compound  symmetry  case  method  remark  result  experiment
Sr2NI  R-3m  -  SevenNet-0 (machine-learned potential)  -  volume 27.6 Å³ per atom  volume 26.83 Å³/atom (diffraction)
TiCo2Al2  I4mm  +2% uniaxial strain along [100]  PBEsol  -  density of states within about 0.2 eV of the Fermi level 0.768 states/eV per atom; energy relative to the unstrained cell 2.642 meV/atom; uniaxial stress, positive in tension 3.194 GPa  -
Heusler LiAg2In  Fm-3m  -  PBE+D3(BJ)  -  elastic constant C44 43.94 GPa; Poisson's ratio (Hill average) 0.374  -
ordered Sc0.75In0.25N  Fmmm  -  PBE  -  lattice constant a 6.437 Å; lattice constant b 9.176 Å; lattice constant c 12.92 Å; density 5.321 g/cm³; mean distance to the nearest neighbour 2.252 Å  -
In2Ag3Sn2  C2/m  -  PBEsol  doubtful: it includes the strain energy of another functional's geometry  formation energy 0.02 eV per atom  -
β-sodium acid sulfate  -  shear strain of +1.2% between the [100] and [010] directions  PBE  -  energy relative to the unstrained cell 0.097 meV/atom; shear stress 0.211 GPa  -
BaTiO3  Amm2  +4.5% uniaxial strain along [100], other dimensions held  GLLB-SC  -  electron effective mass 1.34 electron masses  unstrained BaTiO3 (P4mm): electron mass 6.5 m_e
ordered Hf0.5Zr0.5S2  -  sheet, ε_biax = +6% in plane  r2SCAN  -  mean distance to the nearest neighbour 2.596 Å; height between the outermost atoms 2.671 Å; shortest distance from Zr to its first shell of neighbours 2.614 Å; longest distance from Zr to its first shell of neighbours 2.629 Å  -
C (carbon)  -  sheet, ΔL/L0 = +2% along the in-plane direction orthogonal to a shortest lattice vector, other dimensions clamped  PET-MAD-S 1.6 (machine-learned potential)  -  lowest optical phonon at the zone centre (negative if imaginary) 812.9 cm⁻¹  -
GeSSe  Cc  -  LDA  -  calculated band gap 1.74 eV  -
TiCo  Pm-3m  under 12 GPa pressure  r2SCAN  doubtful  largest spin moment on one atom 1.250 μB  -
trigonal elemental selenium  -  shear strain of +6.75% between the [1-100] and [0001] directions  LDA  -  energy relative to the unstrained cell 13.87 meV/atom; shear stress 2.656 GPa  -